Computed values

Formula  Symmetry  Method  Room-temperature resistivity [μΩ·cm]  observed
IrCuAl2  Fm-3m  DFT-r2SCAN  11.4  -
ditantalum nitride  P-3m1  DFT-r2SCAN  18.0  Ta2N (phase not stated): resistivity = 263 μΩ cm (293 K)
Sm2Pd2In  P4/mbm  DFT-r2SCAN  39.5  -
FeAl3Si2  I4cm  DFT-r2SCAN  89.6  -
Th2Pd  I4/mcm  DFT-r2SCAN  50.7  -
TiNb4Mo3  P4/mmm  DFT-PBEsol  15.9  -
Ti3GaN  Cmcm  DFT-r2SCAN  30.1  -
Ta3Se  P4/nmm  DFT-r2SCAN  38.4  -
Th4GeAs3  Cmmm  DFT-r2SCAN  18.6  -
Y2Rh3Sn5  Cmc21  DFT-PBEsol  41.9  resistivity = 48 μΩ cm (polycrystal, 290 K, cast sample)
InHf4N3  R3m  DFT-r2SCAN  42.9  -
cubic Laves phase LaNi2  -  DFT-r2SCAN  32.3  -
Hf6ON2  P-31m  DFT-r2SCAN  109.3  -
RhPd3Bi8  P2/m  DFT-r2SCAN  24.2  -
Ca2Ir3Al9  Cmcm  DFT-r2SCAN  34.8  -
Pt2RhGe  Fmmm  DFT-r2SCAN  59.4  -
Zr5Ge3  P63/mcm  DFT-PBEsol  39.7  resistivity = 166 μΩ cm
Ca2Er3Te6  C2/m  DFT-PBEsol  33.5  -
K3In4Bi4  Immm  DFT-r2SCAN  86.0  -
HfZrC  Imma  DFT-r2SCAN  26.4  -
Ti2ZnN MAX phase  -  DFT-r2SCAN  34.8  -
trinickel silicide  Pm-3m  DFT-r2SCAN  36.4  resistivity = 90 μΩ cm (295 K, upper end of the range 80–90 quoted in a review's table)
Ti3ON  R3c  DFT-r2SCAN  72.9  -
Ti5B6  Cmmm  DFT-r2SCAN  16.9  -
Ti6ON2  P-31m  DFT-PBEsol  69.4  -
ordered Zr0.5Ti0.5Te2  P2/m  DFT-PBEsol  49.2  -
Ge5Se6  C2/m  DFT-PBEsol  105.2  -
ZrNbB3  Cmcm  DFT-r2SCAN  9.9  -
hexagonal rhodium monoboride  -  DFT-PBEsol  7.4  -
TiIrSi  Pnma  DFT-r2SCAN  157.5  -
Zr4BN  I-4m2  DFT-r2SCAN  57.0  -
Tb2PtAl4Si2  I4/mmm  DFT-r2SCAN  27.4  -